Computed values

tetragonal AuHf2 (I4/mmm, No. 139), (001) biaxial strain, ε = +2.4%
functional: DFT-r2SCAN
N(E) within ~0.2 eV of E_F: 0.398 states/eV per atom
Fermi-surface average of v_F: 4.461 10⁵ m/s
orientationally averaged unscreened plasma frequency: 3.573 eV
Drude plasma frequency for light polarized in the basal plane: 3.854 eV
free-carrier plasma energy in the c direction: 2.930 eV
ρ_0λ averaged over transport directions: 22.96 10⁻¹⁶ Ω m²

AlB2-type MoB2
functional: PBE+rVV10L
N(E) within ~0.2 eV of E_F: 0.497 states/eV per atom
Fermi-surface average of v_F: 6.427 10⁵ m/s
orientationally averaged unscreened plasma frequency: 8.167 eV
Drude plasma frequency for light polarized in the basal plane: 7.852 eV
free-carrier plasma energy in the c direction: 8.763 eV
ρ_0λ averaged over transport directions: 5.221 10⁻¹⁶ Ω m²

L11 CuPt (R-3m, No. 166)
functional: DFT-r2SCAN
N(E) within ~0.2 eV of E_F: 0.377 states/eV per atom
Fermi-surface average of v_F: 8.220 10⁵ m/s

tetragonal ordered Ta0.5Nb0.5C (P-4m2, No. 115)
functional: DFT-PBE
N(E) within ~0.2 eV of E_F: 0.426 states/eV per atom
Fermi-surface average of v_F: 5.956 10⁵ m/s

tetragonal Cu2RhPt (I-4m2, No. 119), same cell size and shape as PtAgCu2
functional: DFT-PBE
N(E) within ~0.2 eV of E_F: 1.149 states/eV per atom
Fermi-surface average of v_F: 1.936 10⁵ m/s
near-E_F spin polarization: -28.70 %
largest single-site spin moment (m_max): 0.568 Bohr magnetons

AuAg2In (P-3m1)
functional: PBEsol+SOC
N(E) within ~0.2 eV of E_F: 0.296 states/eV per atom
Fermi-surface average of v_F: 10.06 10⁵ m/s

trigonal NbAlCO (P3m1, No. 156)
functional: vdW-DF-C09
N(E) within ~0.2 eV of E_F: 0.202 states/eV per atom
Fermi-surface average of v_F: 3.783 10⁵ m/s

cubic V2W (Fd-3m, No. 227), same cell size and shape as TaV2
functional: DFT-PBE
N(E) within ~0.2 eV of E_F: 0.581 states/eV per atom

cubic CuW3 (Pm-3m, No. 221)
functional: WC
N(E) within ~0.2 eV of E_F: 0.534 states/eV per atom
Fermi-surface average of v_F: 6.325 10⁵ m/s

Ga-I, [010]–[001] shear strain: +5.4%
functional: DFT-PBEsol
N(E) within ~0.2 eV of E_F: 0.218 states/eV per atom
Fermi-surface average of v_F: 7.817 10⁵ m/s
orientationally averaged unscreened plasma frequency: 6.066 eV
ρ_0λ averaged over transport directions: 16.14 10⁻¹⁶ Ω m²
energy relative to the unstrained structure: 6.907 meV per atom
tangential stress: 2.134 GPa

hexagonal TaB2
functional: DFT-PBEsol
N(E) within ~0.2 eV of E_F: 0.336 states/eV per atom
Fermi-surface average of v_F: 8.793 10⁵ m/s
VRH shear modulus G: 215.6 GPa
VRH-averaged elastic modulus E: 528.2 GPa
elastic modulus C11: 635.1 GPa
elastic modulus C12: 142.8 GPa
experiment: shear modulus = 228 GPa (powder), Young's modulus = 478 GPa (ceramic, 298 K, extrapolated to zero porosity)

tetragonal CsO2 (I4/mmm, No. 139), (110) biaxial strain, ε = +3%
functional: DFT-PBEsol
N(E) within ~0.2 eV of E_F: 2.188 states/eV per atom
Fermi-surface average of v_F: 0.898 10⁵ m/s
orientationally averaged unscreened plasma frequency: 1.767 eV
ρ_0λ averaged over transport directions: 14.30 10⁻¹⁶ Ω m²
energy relative to the unstrained structure: 7.011 meV per atom
⟨σ_∥⟩ (tension positive): 1.363 GPa

trigonal Ga2Al2Sr (P-3m1, No. 164)
functional: WC
N(E) within ~0.2 eV of E_F: 0.491 states/eV per atom

tetragonal CuRhRuTa (P4mm, No. 99)
functional: DFT-r2SCAN
N(E) within ~0.2 eV of E_F: 0.412 states/eV per atom
Fermi-surface average of v_F: 4.118 10⁵ m/s
orientationally averaged unscreened plasma frequency: 3.969 eV
Drude plasma frequency for light polarized in the basal plane: 4.217 eV
free-carrier plasma energy in the c direction: 3.418 eV
ρ_0λ averaged over transport directions: 15.44 10⁻¹⁶ Ω m²

tetragonal ordered Cd0.5Zn0.5O (I41/amd, No. 141)
functional: DFT (LDA)
N(E) within ~0.2 eV of E_F: 0.022 states/eV per atom

hexagonal InSc2 (P63/mmc, No. 194)
functional: vdW-DF-cx
N(E) within ~0.2 eV of E_F: 1.376 states/eV per atom